Simulation summary

[DFT (PBEsol)] ZnAuAgSiTe4 (space group I-4): V/N = 29 A^3/atom
[MACE-MPA-0 (machine-learned potential)] MoB (space group I41/amd), +1.5% shear strain between [110] and [001]: strain energy per atom = 1.757 meV atom⁻¹, shear stress σs = 3.608 GPa
[RPA@r2SCAN] InNiPd (space group P4/nmm): formation energy = -0.2 eV per atom
[r2SCAN+rVV10] Ag3NO3S (space group R3c): formation energy = -0.5 eV per atom
[r2SCAN+D3(BJ)-ATM] BaTiP2S8 (space group P-3), +1.5% biaxial strain in the (0001) plane (remark: doubtful): mean high-frequency relative permittivity = 8.748, directionally averaged long-wavelength refractive index = 2.958
[HISS] GaInSe3 (space group P63/mmc): calculated electronic band gap = 0.0 eV
[SevenNet-0 (machine-learned potential)] PtCaGe (space group Imm2), at a pressure of 4.5 GPa: V/N = 19 A^3/atom [experimental value: PtCaGe (Pnma) at ambient pressure: volume 19.59 Å³/atom (diffraction)]
[optPBE-vdW] ordered Hg0.5Zn0.5Te0.25S0.75 (space group Cm): formation energy = -0.4 eV per atom
[hybrid DFT (HSE06)] NaSbTi2O6 (space group C2/m): mean Sb-site bond distance (CN = 6) = 2.273 angstrom
[DFT (r2SCAN)] Bi2LaLi3 (space group P-3m1): calculated minimum direct energy gap = 1.009 eV
[PET-OMat-S (machine-learned potential)] ordered Rb0.5K0.5ZnBi (space group P-3m1): V/N = 37 A^3/atom
[PBEsol+DMFT] CdFe2Y3 (space group P4/mmm): long-time d-shell moment in the paramagnet (maximum over sites) = 1.172 μB, largest instantaneous d-shell magnetic moment = 2.015 μB, quasiparticle mass renormalisation = 2.083
[BEEF-vdW] W2IrRu (space group P4/mmm): formation energy = -0.1 eV per atom
[PET-OMAD-S+D3(BJ) (machine-learned potential)] silver tetrachloroaurate (space group C2/c), -2% equibiaxial strain in (001): strain energy per atom = 1.297 meV atom⁻¹, mean in-plane stress (negative in compression) = -0.493 GPa
[MACE-MPA-0 (machine-learned potential)] Y4In2O (space group I4/mmm): K0 = 58 GPa
[DFT (r2SCAN)] beta-cristobalite silica (space group I-42d), uniaxially strained by +2% along [110] (remark: without LO-TO splitting): top zone-centre optical mode = 1146 cm^-1 [experimental value: unstrained SiO2 (rutile (stishovite), P42/mnm): highest zone-centre phonon 967 cm⁻¹ (Raman scattering)]
[MS0] ScRbO2 (space group P63/mmc): calculated minimum direct energy gap = 4.566 eV
[DFT (r2SCAN)] ordered Ga0.6Al0.4As0.8Sb0.2 (space group R3m) (remark: doubtful: the gap is so narrow that the bands may be inverted): hole effective mass (harmonic mean over directions) = 0.187 m₀
[DFT (r2SCAN)] PtTe2 (space group P-3m1), -2.4% biaxial strain in the (0001) plane (remark: doubtful): c-axis length = 5.982 angstrom, density ρ = 9.255 g/cm^3, out-of-plane strain ε⊥ for the (0001) orientation = 8.427 % [experimental value: unstrained PtTe2 (CdI2 type, P-3m1): a = 4.01, c = 5.201 Å; unstrained PtTe2 (moncheite, P-3m1): density 10.16 g/cm³]
[DFT (PBEsol)] NaAlPb2O6 (space group R3): calculated electronic band gap = 0.7 eV
[PET-OMat-S (machine-learned potential)] MoGeSi (space group P-62m): formation energy = 0.1 eV per atom
[hybrid DFT (HSE06)] Sr2Ca2SbBiO (space group I4mm), uniaxially strained by +2% along [001]: calculated electronic band gap = 1.4 eV
[DFT (PBEsol)] Cu3In2YO6 (space group C2/m): shear sound speed (polycrystalline) = 2.385 km/s, θD from elastic constants = 331.5 K
[DFT (r2SCAN)] ordered Cd0.5Zn0.5S (space group Cm): static dielectric constant = 9